yttrium scandium oxide Y3ScO6 in R-3, No. 148, indium incorporated on the scandium sublattice (site 1 of 2), 1 in 4
functional: DSH
theoretical maximum gap around the Fermi energy: 7.264 eV
theoretical occupied-unoccupied gap: 7.264 eV

scheelite LaNbO4, cerium incorporated on the lanthanum sublattice, 10% Ce
functional: r2SCAN
theoretical maximum gap around the Fermi energy: 3.401 eV
theoretical occupied-unoccupied gap: 1.026 eV
experiment: undoped LaNbO4 (monoclinic fergusonite, C2/c): band gap 4.35 eV (powder, UV-vis diffuse reflectance)

CdSiN2 in Pna21, No. 33
functional: HSE06
theoretical maximum gap around the Fermi energy: 2.809 eV
theoretical occupied-unoccupied gap: 2.809 eV

K2B2Se7 in P-1, No. 2
functional: r²SCAN+D3(BJ)
theoretical maximum gap around the Fermi energy: 2.013 eV
theoretical occupied-unoccupied gap: 2.013 eV